When a Te dopant on a P site (next to 2 Ga and 2 In) in ordered In0.6Ga0.4P in I-4m2 (doped with 10% tellurium) is calculated with r²SCAN, the lattice parameter a is 4.122 Å, the length of lattice vector c is 28.84 Å, the average distance from the dopant site to its 4 nearest neighbors is 2.778 Å and the lattice volume change on a per-atom basis is 4.538 %. When an ultrathin sheet of ε-InSe (2-layer) is calculated with HSE06@PBE, the calculated VBM–CBM gap is 1.71 eV. In the lab, InSe (P-6m2) shows an optical gap of 1.9 eV (film, 2 layers, 300 K, photoluminescence). When Al9CoNi5 in R3 is calculated with PET-OMat-S (machine-learned potential), the average volume per atom is 13.8 Å3/atom. We ran r²SCAN on a neutral vacancy on the K sublattice in CoH6K2Mg in P-3 (30-atom cell, chemical potentials of the pure elements) and found that its energy of formation is 0.47 eV. When AsNb2Ta in I-4 is calculated with GGA-PBEsol, the single-crystal elastic constant C33 is 330.7 GPa, the single-crystal elastic constant C44 is 73.97 GPa, the polycrystalline Poisson's ratio ν (Hill average) is 0.332, the longitudinal wave speed cL in a polycrystal is 5.353 km s⁻¹, the polycrystalline transverse sound velocity is 2.683 km s⁻¹ and the θD from elastic constants is 348.9 K. When a neutral vacancy on the Ir sublattice (4-fold site) in B2CoIr5Mg2 in P4/mbm (40-atom cell, chemical potentials of the pure elements) is calculated with MACE-MPA-0 (machine-learned potential), the energy of formation is 1.74 eV. We ran v2-sregTM on a neutral Ag interstitial in Ag3Al4MgSr2 in P-4m2 (simulation box of 30 atoms) and found that its electronic DOS in a window of about ±0.4 eV centered on the Fermi energy is 0.495 states/eV per atom. When In2ZrCl6 in C2/m is calculated with GGA-PBEsol (remark: without LO-TO splitting), the highest phonon wavenumber at q = 0 (without LO–TO splitting) is 324 1/cm. When the (10-10) surface plane of Au5Y3 in P-62m (18.9 Å thick layer) is calculated with HSE, the electronic DOS in a window of about ±0.2 eV centered on the Fermi energy is 0.529 states/eV per atom. When a Sn dopant on an Al site (site 3 of 3) in ordered Ga0.5Al0.5As in P3m1 (sublattice concentration 1/9) is calculated with GGA-PBEsol, the substitution energy is 1.48 eV. We ran PBEsol+DMFT on a Cd dopant on a Fe site in FeNbO6Sr2 in Fm-3m (sublattice concentration 1/4) and found that its max. long-lived d moment (PM state) is 4.493 μ_B and its max. d-shell μ_inst is 4.549 μ_B. We ran HSE on a Co dopant on a Cr site (next to 8 Cr) in Cr5V3 in Im-3m (sublattice concentration 1/20) and found that its substitution energy is 0.15 eV. When the (1 0 0) surface plane of LaSi4Sr in I-4m2 (8.7 Å thick layer) is calculated with GGA-PBEsol, the surface energy per unit area is 1.06 J/m². We ran HSE12 on Ca2Co4Ga5Ge in P1 (far configuration) and found that its electronic DOS in a window of about ±0.4 eV centered on the Fermi energy is 0.326 states/eV per atom. We ran r²SCAN+rVV10 on a neutral Ca interstitial in Au5Ca8Pd in I-4 (28-atom cell, chemical potentials of the pure elements) (remark: doubtful: it includes the strain energy of another functional's geometry) and found that its energy of formation is 1.08 eV. We ran r²SCAN on the (1 1 1) surface plane of Mn3Pt in Pm-3m (8.3 Å thick layer) and found that its calculated VBM–CBM gap is 0.00 eV. When bulk Mn3Pt (cubic L1_2, Pm-3m) is measured, the band gap is 0 eV (metallic, no gap). We ran r²SCAN on a Ta dopant on a Ti site in Pd2TiV5 in P-4m2 (sublattice concentration 1/4) and found that its electronic DOS in a window of about ±0.4 eV centered on the Fermi energy is 1.161 states/eV per atom. We ran MACE-MPA-0 (machine-learned potential) on B2FeMnSc in I-4m2 and found that its single-crystal elastic constant C44 is 107.5 GPa and its polycrystalline Poisson's ratio ν (Hill average) is 0.267. When the (1 1 0) surface plane of AgCaLaY in P4mm (7.7 Å thick layer) is calculated with optB88-vdW, the vacuum work function is 3.00 eV. When a Sn dopant on an Al site (8-fold site) in Al3Pd5 in Pbam (sublattice concentration 1/12) is calculated with HSE, the electronic DOS in a window of about ±0.4 eV centered on the Fermi energy is 0.287 states/eV per atom. We ran r²SCAN on N5Nb3Ta in Cm and found that its average volume per atom is 11.3 Å3/atom. We ran r²SCAN on S4Sc4Se in P-1 and found that its electronic DOS in a window of about ±0.4 eV centered on the Fermi energy is 0.427 states/eV per atom. We ran LDA on the (1 0 0) surface plane of InPt3 in I4/mmm (6.1 Å thick layer) and found that its vacuum work function is 5.19 eV. When a vanadium dopant on a Ti site (site 1 of 3) in Sn2Ti5 in C2/m (sublattice concentration 1/20) is calculated with HISS, the electronic DOS in a window of about ±0.4 eV centered on the Fermi energy is 0.282 states/eV per atom, the spin polarization near the Fermi level is 10.75 %, the net spin magnetization integrated over the cell is 3.374 μ_B and the maximum atom-resolved spin moment is 2.749 μ_B.